DFT results

[DD-RSH-CAM] ZnCdMgO3 [C2/m]: calculated widest DOS gap near the Fermi level EF = 3.517 eV, calculated E_gap (HOMO-LUMO) = 3.517 eV
[PBEsol] MgLa2ZrO6 [P21/c], Sc substituting for Zr, 1 in 4: calculated widest DOS gap near the Fermi level EF = 4.214 eV, calculated E_gap (HOMO-LUMO) = 0.000 eV
[TPSSh] Mg2GaSbN4 [Pmn21], Au substituting for Mg, 1 in 8 (remark: doubtful): calculated widest DOS gap near the Fermi level EF = 0.885 eV
[MGGAC] Zn2SeTe [P3m1], neutral Te-on-Se antisite (Te_Se), cell size N_atoms = 36: calculated widest DOS gap near the Fermi level EF = 1.796 eV, calculated E_gap (HOMO-LUMO) = 1.796 eV [expt.: undoped ZnSe0.5Te0.5 (alloy, F-43m): band gap = 2.12 eV]
[HSE06] LaPbSbO6 [P312], neutral O vacancy, 27-atom cell: calculated widest DOS gap near the Fermi level EF = 2.863 eV, calculated E_gap (HOMO-LUMO) = 2.863 eV
[HSE06] monoclinic barium bismuth oxide [C2/m], As substituting for Bi (As_Bi) (site 1 of 2), with 25% arsenic: calculated widest DOS gap near the Fermi level EF = 1.625 eV, calculated E_gap (HOMO-LUMO) = 1.625 eV
[DD-r2SCANH] SnIn2ZnO6 [R3], Ge substituting for Sn (Ge_Sn), substitution level 1/7: calculated widest DOS gap near the Fermi level EF = 3.929 eV, calculated E_gap (HOMO-LUMO) = 3.929 eV
[HSE06] In2Sc3YN6 [P2/m], neutral Sc vacancy defect (Vac_Sc) (site 1 of 2), cell size N_atoms = 24: calculated widest DOS gap near the Fermi level EF = 1.277 eV, calculated E_gap (HOMO-LUMO) = 0.000 eV, total spin magnetic moment of the cell = 2.999 μ_B, maximum atom-resolved spin moment = 0.403 μ_B
[HSE06] Be2Sn2P3As [C2], In substituting for Sn, 1 in 8: calculated widest DOS gap near the Fermi level EF = 1.343 eV, calculated E_gap (HOMO-LUMO) = 0.000 eV
[r2SCAN] Al5P4Sb [I-4], neutral P self-interstitial (P_i), cell size N_atoms = 40: calculated widest DOS gap near the Fermi level EF = 0.518 eV, calculated E_gap (HOMO-LUMO) = 0.518 eV
[DD-r2SCANH] thortveitite (scandium pyrosilicate): calculated widest DOS gap near the Fermi level EF = 7.844 eV, calculated E_gap (HOMO-LUMO) = 7.844 eV
[r2SCAN] CaIrO3-type magnesium metagermanate, Si substituting for O (Si_O) (4-fold site), substitution level 1/30: calculated widest DOS gap near the Fermi level EF = 1.472 eV, calculated E_gap (HOMO-LUMO) = 1.472 eV [expt.: undoped MgGeO3 (Pbca): optical gap = 5.68 eV (polycrystal, 295 K, diffuse reflectance)]
[HSE06] TiInAg3Se4 [P-43m], neutral Ag vacancy defect (Vac_Ag), cell size N_atoms = 36: calculated widest DOS gap near the Fermi level EF = 2.119 eV, calculated E_gap (HOMO-LUMO) = 0.000 eV
[DD-PBE0] TiZr2S6 [P-3m1], N substituting for S (N_S) (site 2 of 3), substitution level 1/24: calculated widest DOS gap near the Fermi level EF = 0.397 eV, calculated E_gap (HOMO-LUMO) = 0.000 eV
[r2SCAN] Sc4Y3N7 [Immm]: calculated widest DOS gap near the Fermi level EF = 0.416 eV, calculated E_gap (HOMO-LUMO) = 0.416 eV
[HSE06] lanthanum lutetium oxide [R-3], neutral interstitial Kr (Kr_i), cell size N_atoms = 30: calculated widest DOS gap near the Fermi level EF = 5.164 eV, calculated E_gap (HOMO-LUMO) = 5.164 eV [expt.: undoped LaLuO3 (perovskite, Pnma): optical gap = 5.6 eV]
[HSE06] Al5Ga2InAs8 [Cm], Tl substituting for Al (Tl_Al) (site 1 of 5), substitution level 1/10: calculated widest DOS gap near the Fermi level EF = 1.590 eV, calculated E_gap (HOMO-LUMO) = 1.590 eV
[HSE06+D3(BJ)] AlPS2Se2 [P222]: calculated widest DOS gap near the Fermi level EF = 2.505 eV, calculated E_gap (HOMO-LUMO) = 2.505 eV
[B1WC] NaLi2BiBr6 [R3], neutral Br vacancy (site 2 of 2), 40-atom cell (remark: doubtful): calculated widest DOS gap near the Fermi level EF = 1.865 eV
[HSE06] scheelite zirconium orthogermanate, Pd substituting for Ge (Pd_Ge), substitution level 1/4: calculated widest DOS gap near the Fermi level EF = 3.033 eV, calculated E_gap (HOMO-LUMO) = 3.033 eV
[DSH] GaInSc2N4 [Pmmm], As substituting for N (As_N) (next to 2 Ga and 4 Sc), substitution level 1/16: calculated widest DOS gap near the Fermi level EF = 0.385 eV, calculated E_gap (HOMO-LUMO) = 0.385 eV
[DD-r2SCANH] B7P2As3Sb2 [R3m]: calculated widest DOS gap near the Fermi level EF = 1.079 eV, calculated E_gap (HOMO-LUMO) = 1.079 eV
[HSE06] AlGa3P2Sb2 [Pm], neutral P-on-Sb antisite (P_Sb) (next to 4 Ga), cell size N_atoms = 32: calculated widest DOS gap near the Fermi level EF = 0.685 eV, calculated E_gap (HOMO-LUMO) = 0.685 eV
[r2SCAN0] MoWSe2Te2 [P3m1]: calculated widest DOS gap near the Fermi level EF = 1.157 eV, calculated E_gap (HOMO-LUMO) = 1.157 eV
[r2SCAN+D3(BJ)] CsBr3 [Pnma], I substituting for Br (4-fold site), 1 in 24: calculated widest DOS gap near the Fermi level EF = 2.573 eV, calculated E_gap (HOMO-LUMO) = 2.573 eV
[HSE12s] Na6P2SbSe7 [Cm], middle pair: calculated widest DOS gap near the Fermi level EF = 0.693 eV, calculated E_gap (HOMO-LUMO) = 0.693 eV, total spin magnetic moment of the cell = 2 μ_B, maximum atom-resolved spin moment = 0.306 μ_B
[HSE06] AlCsC2O6 [R-3]: calculated widest DOS gap near the Fermi level EF = 6.365 eV, calculated E_gap (HOMO-LUMO) = 6.365 eV
[HSE06] MnBaCO3F2 [P6_3/m], neutral Mn vacancy defect (Vac_Mn), cell size N_atoms = 48 (remark: doubtful): calculated widest DOS gap near the Fermi level EF = 1.200 eV
[TASK] Cd4BeSe5 [I-4], P substituting for Se (P_Se) (next to 4 Cd), substitution level 1/15 (remark: doubtful: the moment doesn't fit the electron count, so bands are partly filled on this k-mesh): calculated widest DOS gap near the Fermi level EF = 2.303 eV, calculated E_gap (HOMO-LUMO) = 0.000 eV
[r2SCAN+D3(BJ)] InGa2PAs2 [Cm], neutral P-on-As antisite (next to 3 Ga and 1 In), 36-atom cell: calculated widest DOS gap near the Fermi level EF = 0.851 eV, calculated E_gap (HOMO-LUMO) = 0.851 eV
[HSE06] Al5In2P4As3 [R3m]: calculated widest DOS gap near the Fermi level EF = 1.389 eV, calculated E_gap (HOMO-LUMO) = 1.389 eV
[HSE06+D3(BJ)] TiBrI2 [Amm2]: calculated widest DOS gap near the Fermi level EF = 1.547 eV, calculated E_gap (HOMO-LUMO) = 1.547 eV